NbMg3O4 in Cmmm was studied in TASK, where its DOS within ~0.4 eV of E_F equals 0.294 states/eV per atom. W2PbSrO8 in I-4 was studied in GAM, where its hole eff. mass (directional harmonic avg.) equals 3.697 m₀. Within HISS, CuAl2-type In2Ag is found to have a computed E_gap of 0.00 eV. Experimentally, In2Ag (I4/mcm) has a band gap of 0 eV (C16, a metal, no gap). GaRu3Ge2 in P6/mmm was studied in DFT-PBEsol, where its volume equals 16.4 Å3/atom. Within PET-OMat-S (machine-learned potential), Ni7W6 in R-3m (remark: without LO-TO splitting) is found to have a top zone-centre optical mode of 385 cm⁻¹. Within DFT-r2SCAN, Sn4GeSi3 in Amm2 is found to have a unit-cell parameter a of 4.272 Å, a b of 8.495 Å, a c of 12.11 Å, a volumetric mass density of 4.776 g/cc and a mean NN distance of 2.529 Å. Within HSE12s, CaBAsO5 in P3121 is found to have a computed E_gap of 5.68 eV. AlB2-type CrB2 in P6/mmm was studied in LAK, where its DOS within ~0.4 eV of E_F equals 0.441 states/eV per atom and its largest local spin magnetic moment μ_spin equals 2.232 μB. When it is measured, the ordered moment is 0.5 μB (hexagonal C32 (AlB2-type), single crystal, for Cr, neutron scattering). Within r2SCAN-L, AlMg2O4 in I4/mmm (remark: doubtful: it includes the strain energy of another functional's geometry) is found to have a formation energy per atom of -2.43 eV per atom. Within M11, SnCdAg2Te4 in I-42m (-2% uniaxial strain parallel to [001]) is found to have a computed E_g (direct) of 4.499 eV and a median photon energy hν for optical transitions of 8.494 eV. Cu6LuN8 in Fm-3m was studied in optB86b-vdW (remark: doubtful: the run may have ended in a false, metastable or unconverged electronic or spin state), where its DOS within ~0.4 eV of E_F equals 0.629 states/eV per atom and its largest local spin magnetic moment μ_spin equals 0.000 μB. ZrHfB2 in P4/mmm was studied in vdW-DF-C09, where its formation energy per atom equals -0.51 eV per atom. ScCdSbS in R3m was studied in DFT-PBEsol, where its stiffness matrix element C33 equals 83.95 GPa, its stiffness matrix element C44 equals 5.49 GPa, its Poisson's ratio (Voigt–Reuss–Hill average) equals 0.413, its v_L (polycrystal) equals 3.562 km/s, its polycrystalline shear wave velocity equals 1.370 km/s and its Θ_D (elastic) equals 150.1 K. AuSrP in P-6m2 was studied in PET-OMat-S (machine-learned potential), where its volume equals 23.7 Å3/atom. MnNa2TeO6 in R3 (opposite spins on successive (10-10) layers) was studied in TM, where its magnetization M equals 0.00 Bohr magnetons per atom. Within DFT-HSE06, K2SI3Br3 in Fmm2 is found to have a longest I bond length in the first coordination shell of 2.699 Å.